DFT results

## Tl₂Ga₂SeTe₃ (Fmm2, no. 42), ε_biax = -1% in the (100) plane
DFT-LDA results
volume: 28 Å³ per atom

## ordered Mg₀.₇₅Zn₀.₂₅O (P4/mmm, no. 123)
DFT (PBEsol) results
volume: 9 Å³ per atom

## MgLiBi (F-43m)
DFT (PBE) results
volume: 24 Å³ per atom

## stannite-type CuZn₂GaSe₄
DFT (PBE) results
volume: 23 Å³ per atom

## ordered SnS₀.₇₅Se₀.₂₅ (C2/m, no. 12)
r2SCAN meta-GGA results
volume: 25 Å³ per atom

## Zr3Cd (Pm-3m)
PET-OMat-S (machine-learned potential) results
volume: 22 Å³ per atom

## CdAl4O7 (C2/c)
DFT (PBEsol) results
volume: 12 Å³ per atom

## Sr₂RuSnO₆ (C2/m, no. 12), ε_[001] = +1%, uniaxial
SevenNet-l3i5 (machine-learned potential) results
volume: 13 Å³ per atom

## W3PtSi5 (Imm2)
DFT (PBE) results
volume: 14 Å³ per atom

## zincblende SiC, ε_[001] = +2.4%, uniaxial
DFT-LDA results
volume: 10 Å³ per atom
experimental value: unstrained SiC (F-43m): volume = 10.35 Å³/atom (diffraction)

## Pb₄S₂SeTe (R3m, no. 160), ε_biax = -1% in the (0001) plane
MACE-MPA-0 (machine-learned potential) results
volume: 30 Å³ per atom

## ordered Ge₀.₅Si₀.₅O₂ (Cc, no. 9)
PET-MAD-S 1.6 (machine-learned potential) results
volume: 15 Å³ per atom

## MoC (P6₃mc, no. 186)
DFT (PBE) results
volume: 12 Å³ per atom

## Cd3Zn3C2Te2 (Cmm2), +1.2% biaxial strain in the (001) plane
PET-OMAD-S (machine-learned potential) results
volume: 20 Å³ per atom

## B₂NP (R3m, no. 160)
PET-MAD-S 1.6 (machine-learned potential) results
volume: 9 Å³ per atom

## LuScO₂Br₂ (P4mm, no. 99), ε_biax = -2.4% in the (001) plane
SevenNet-l3i5+D3(BJ) (machine-learned potential) results
volume: 18 Å³ per atom

## alpha-domeykite (Cu₃As), ε_[001] = -2.25%, uniaxial
PET-OMAD-S (machine-learned potential) results
volume: 13 Å³ per atom
experimental value: unstrained Cu3As (I-43d): volume = 13.91 Å³/atom (diffraction)

## HfNbCl₆ (Fm-3m, no. 225)
RPBE results
volume: 30 Å³ per atom

## ScNi2 (Fd-3m), -0.5% biaxial strain in the (001) plane
PET-OMAD-S (machine-learned potential) results
volume: 13 Å³ per atom
experimental value: unstrained ScNi2 (Fd-3m): volume = 13.84 Å³/atom (diffraction)

## LaYSc₂O₆ (Cm, no. 8)
PET-OMAD-S (machine-learned potential) results
volume: 13 Å³ per atom

## SnOS (P213), +3% uniaxial strain along [110]
DFT-LDA results
volume: 15 Å³ per atom

## GaAs, ε_biax = +1.5% in the (001) plane
r2SCAN meta-GGA results
volume: 23 Å³ per atom
experimental value: unstrained GaAs (F-43m): volume = 22.59 Å³/atom (diffraction)

## MoRu₂IrO₈ (Imm2, no. 44), 10 GPa
DFT (PBEsol) results
volume: 10 Å³ per atom

## TaMo₄ (Fmmm, no. 69)
PET-MAD-S 1.6 (machine-learned potential) results
volume: 16 Å³ per atom

## CuO (P4/nmm, no. 129)
optB88-vdW results
volume: 12 Å³ per atom
experimental value: CuO (C2/c): volume = 10.11 Å³/atom (diffraction)

## Ba₃HfZr₂O₉ (Cmmm, no. 65), ε_biax = -0.5% in the (001) plane
DFT (PBE) results
volume: 15 Å³ per atom

## ordered Ge₀.₂₅Si₀.₇₅ (Cm, no. 8), ε_[100] = +1%, uniaxial
DFT (PBEsol) results
volume: 21 Å³ per atom

## AlGaN2 (P3m1), -1% biaxial strain in the (11-20) plane
r2SCAN+rVV10 results
volume: 11 Å³ per atom

## tetragonal NbRu
PBE+SOC results
volume: 16 Å³ per atom
experimental value: volume = 15.21 Å³/atom (diffraction)

## 2H-SnS2 (P-3m1), -0.5% uniaxial strain along [1-100]
PBE+D3(BJ) results
volume: 22 Å³ per atom

## Lu₂Bi₂AsCl (P3m1, no. 156), 3 GPa
PBE+D3(BJ) results
volume: 26 Å³ per atom

## Al₃Ga₃WO₁₂ (R3, no. 146)
revTPSS results
volume: 10 Å³ per atom